First-principles data

Formula  Space group  System  Functional  Remark  Result  observed
SnZnGe2O6  C2/c, #15  -  HISS  -  theoretical smallest direct gap 3.822 eV  -
ThNAt  P4/nmm, #129  atomically thin sheet, 1 layer thick  HSE06+D3(BJ)  -  theoretical smallest direct gap 3.730 eV; hole mass (harmonic mean over directions) 0.392 m_e  -
TiMnIrSn  F-43m, #216  -  DFT-HSE06  -  theoretical smallest direct gap 1.825 eV  -
(11-20)-oriented In4PSb3 surface  R3m, #160  9.0 Å thick layer  DFT-HSE06  -  theoretical smallest direct gap 1.367 eV  -
(1 1 0)-oriented SrAuBi surface  F-43m, #216  10.0 Å thick layer  DFT-PBEsol  doubtful: the gap is so narrow that the bands may be crossed or inverted  theoretical smallest direct gap 0.098 eV  -
Hf3TiS2Se6  C2/m, #12  atomically thin sheet, 2-layer-thick film  HSE06+D3  -  theoretical smallest direct gap 0.946 eV  -
WSSe  Pnma, #62  atomically thin sheet, 1 layer thick  HSE06+D3(BJ)  -  theoretical smallest direct gap 2.177 eV; hole mass (harmonic mean over directions) 0.377 m_e  WSSe (alloy, P63/mmc): optical gap = 1.77 eV (1 layer, micro-photoluminescence peak)
(1 0 0)-oriented Cs2PbBr4 surface  C2/m, #12  18.7 Å thick layer  DFT-HSE06  -  theoretical smallest direct gap 3.887 eV  -
lithium azide (LiN3)  C2/m  (010) surface, 6.6 Å film  DFT-HSE06  -  theoretical smallest direct gap 5.583 eV  -
(0 1 0)-oriented SrAu2SnS4 surface  I222, #23  7.6 Å thick layer  PBEsol+D3  -  theoretical smallest direct gap 1.593 eV  -
Ge2SnF8  C2/m  sheet, 2 layers  DFT (LDA)  -  theoretical smallest direct gap 3.311 eV  -
(1 0 0)-oriented ramsdellite TiO2 surface  Pnma, #62  14.1 Å thick layer  OFR2  -  theoretical smallest direct gap 2.939 eV  bulk TiO2 (anatase, I41/amd): smallest direct gap = 3.5 eV
Ag2HgSiSe3Te  Cm, #8  -  HISS+SOC  -  theoretical smallest direct gap 1.111 eV  -
Zn2SiF8  C2/m, #12  -  DFT-r2SCAN  -  theoretical smallest direct gap 6.028 eV  -
Mg3Hf2TiN6  C2/m, #12  -  DFT-r2SCAN  -  theoretical smallest direct gap 1.244 eV  -
MgCd4O5  I4/mmm  -  r2SCAN+D4  -  theoretical smallest direct gap 1.487 eV  -